## rhombohedral Na2SrPbCl6 (R3, no. 146), +2.25% shear deformation between [11-20] and [1-100]
DFT (PBEsol) results
remark: without LO-TO splitting
top zone-centre optical mode: 221 cm^-1

## Ga7P5Sb2 (R3m)
PET-MAD-S 1.6 (machine-learned potential) results
remark: without LO-TO splitting
top zone-centre optical mode: 380 cm^-1

## monoclinic ordered AcLuTe2.5S0.5 (Cm, no. 8), -2.4% equibiaxial strain in (010), other strain components zero
PET-MAD-S 1.6 (machine-learned potential) results
remark: without LO-TO splitting
top zone-centre optical mode: 222 cm^-1

## trigonal ordered W0.75Mo0.25STe (P3m1, no. 156), -3% (0001) biaxial strain
PET-OMAD-S+D3(BJ) (machine-learned potential) results
remark: without LO-TO splitting
top zone-centre optical mode: 431 cm^-1

## tetragonal Ag2TeI4 (I4/m, no. 87)
r2SCAN+D3(BJ)-ATM results
remark: without LO-TO splitting
top zone-centre optical mode: 138 cm^-1

## tetragonal Ti3Cu4 (I4/mmm, no. 139), +1% [001] uniaxial strain, lateral dimensions fixed
r2SCAN meta-GGA results
remark: without LO-TO splitting
top zone-centre optical mode: 317 cm^-1

## Ba2RuH6 (Fm-3m)
WC results
remark: without LO-TO splitting
top zone-centre optical mode: 1725 cm^-1

## trigonal Ba5V4O15 (P-3m1, no. 164)
r2SCAN meta-GGA results
remark: without LO-TO splitting
top zone-centre optical mode: 882 cm^-1

## SrTiO3 (R3c)
r2SCAN meta-GGA results
remark: without LO-TO splitting
top zone-centre optical mode: 838 cm^-1
experiment: SrTiO3 (cubic perovskite, Pm-3m): highest zone-centre phonon = 546.1 cm⁻¹ (single crystal, 300 K, FTIR reflectivity)

## rhombohedral Ti5Si (R32, no. 155)
r2SCAN meta-GGA results
remark: without LO-TO splitting
top zone-centre optical mode: 392 cm^-1

## tetragonal MgZr2Rh (P4mm, no. 99)
PET-OMAD-S (machine-learned potential) results
remark: without LO-TO splitting
top zone-centre optical mode: 280 cm^-1

## monoclinic Na2NiZnO4 (P2/m, no. 10)
HISS results
remark: without LO-TO splitting
top zone-centre optical mode: 628 cm^-1